At the optB88-vdW level, Te substituting for P in a sheet of LiAlP2S6 (1 in 8) (remark: doubtful: it includes the strain energy of another functional's geometry) shows a ΔE$_{sub}$ of 3.25 eV.
According to HISS, triclinic IrTe2 (P-1) has a calculated band gap E$_g$ of 0.00 eV. As measured, IrTe2 (C2/m) has a band gap of 0 eV (a metal, no gap).
At the DFT (LDA) level, a Se$_{\mathrm{Br}}^{×}$ center in AuSe$_6$Br$_2$ (P-1, No. 2) (27-atom supercell) (remark: doubtful: the average over energy may be far from the value at the Fermi level itself, and can even change the other way) shows a mean density of states in a window of roughly ±0.4 eV centred on E$_F$ of 0.347 states/eV per atom.
At the DFT-PBEsol level, a ScAgGa(11-20) slab (P6$_3$/mmc, No. 194) (thickness t = 4.4 Å) shows an electron work function of 4.11 eV.
According to r2SCAN+rVV10, NaTl$_2$AlF$_6$ (Fm-3m, No. 225) has a harmonic mean of the directional hole effective masses of 1.090 mₑ.
At the DFT (LDA) level, a Ge$_{\mathrm{In}}$ center (site 1 of 2) in CsInBr$_3$ (R-3, No. 148) (1/6 substitution) (remark: doubtful: the moment doesn't fit the electron count, so bands are partly filled on this k-mesh) shows a total spin moment per cell of 0.555 μ_B and a highest spin moment of any atom of 0.057 μ_B.
At the DFT-r2SCAN level, V substituting for Cr (site 1 of 2) in Mo2Cr2CN3 (P3m1) (12.5% V) shows a mean density of states in a window of roughly ±0.4 eV centred on E$_F$ of 0.425 states/eV per atom.
At the DFT-HSE06 level, a v$_{\mathrm{V}}^{×}$ center in VW$_2$CN$_2$ (P-6m2, No. 187) (24-atom host supercell, chemical potentials taken from the elemental phases) (remark: doubtful: it includes the strain energy of another functional's geometry) shows a formation energy E$_f$ of 2.96 eV.
According to rev-vdW-DF2, ordered BaCdPBr$_{0.75}$Cl$_{0.25}$ (R3m, No. 160) has a cell volume per atom of 30.4 A^3/atom.
According to DFT-HSE06, a W$_4$AlSe$_8$(001) slab (F-43m, No. 216) (thickness t = 10.1 Å) has a calculated band gap E$_g$ of 0.00 eV.
At the DFT-r2SCAN level, an Ag$_{\mathrm{Co}}^{×}$ center (next to 5 Ag, 2 Co and 5 Cu) in Co$_2$Ag$_3$Cu$_2$ (Cm, No. 8) (35-atom host supercell, chemical potentials taken from the elemental phases) (remark: doubtful: it includes the strain energy of another functional's geometry) shows a formation energy E$_f$ of -0.08 eV.
At the DFT-r2SCAN level, a Ga$_{\mathrm{Si}}$ center in Pt$_5$AgSi (P4/mmm, No. 123) (1/4 substitution) shows a unit cell dimension a of 3.926 Å, a c-axis length of 7.148 Å, an average distance from the dopant site to its 8 nearest neighbors of 2.504 Å and a volume change per atom of 0.711 %.
According to revTPSS, a pyrite-type MgTe$_2$(110) slab (Pa-3, No. 205) (thickness t = 9.9 Å) has an E$_{vac}$ − E$_{VBM}$ of 5.05 eV.
At the r2SCAN+D3(BJ) level, a vanadium atom occupying a niobium lattice site in 1T-NbSe$_2$ (P-3m1, No. 164) (1/9 substitution) (remark: doubtful) shows a total spin moment per cell of 3.387 μ_B.
According to DFT-r2SCAN, KTl$_2$Br$_3$ (Immm, No. 71) has a ΔE$_f$ of -1.40 eV per atom.
According to DFT-PBEsol, the (11-20) surface of Ba2AgSi (R3m) (6.8 Å film) has a mean density of states in a window of roughly ±0.2 eV centred on E$_F$ of 0.567 states/eV per atom.